First-principles data

Compound; Symmetry; Case; Theory; Computed band gap Eg [eV]; experimental value
LiAlW2O8; P2; -; HSE06@PBE; 4.85; -
Mg2SiGeN4; Pc; -; mBJ; 4.90; -
NiRu; P4/mmm; (110) surface plane, film thickness 5.4 Å; DFT (PBEsol); 0.00; -
MgZn3O4; Pm-3m; -; DFT (PBEsol); 1.15; Mg0.25Zn0.75O (alloy, wurtzite, P63mc): band gap 3.8 eV (film, 300 K, optical absorption)
GaAl3N4; Cm; (010) surface plane, film thickness 4.7 Å; HSE06@PBE; 2.97; Al0.75Ga0.25N (alloy, wurtzite, P63mc): band gap 5.25 eV (film, 300 K, deep-UV photoluminescence)
Li2Au5; C2/m; -; DFT (PBE); 0.00; -
Sn2S3Se; C2/m; two-dimensional structure, 2L; rev-vdW-DF2; 0.80; -
GaN; -; (10-10) surface plane, film thickness 11.2 Å; DFT (PBE); 1.46; bulk GaN (hexagonal, P63mc): band gap 3.44 eV (298 K)
Ge3Si; R3m; (11-20) surface plane, 11.8 Å thick hydrogen-passivated film; DFT (r2SCAN); 1.15; -
CaCd3; -; (111) film, about 13 Å thick, with La for the outermost Ca; WC; 0.00; -
T′-La2CuO4; -; (100) surface plane, film thickness 5.9 Å; DFT (PBEsol); 0.00; -
LaRuSi3; I4mm; (100) surface, 6.4 Å film; DFT (PBE); 0.00; bulk LaRuSi3 (I4mm): band gap 0 eV (a metal, no gap)
Cs2PbCl6; I4/mmm; -; PBE+D3(BJ); 1.51; -
WMoTe4; C2/m; two-dimensional structure, 1 monolayer; HSE06@PBE; 1.61; -
rock-salt ZrN; Fm-3m; (001) surface plane, film thickness 15.9 Å; r2SCAN+rVV10; 0.00; bulk ZrN (Fm-3m): band gap 0 eV (a metal, no gap)
CsCdI3; Pm-3m; -; hybrid DFT (HSE06); 0.57; -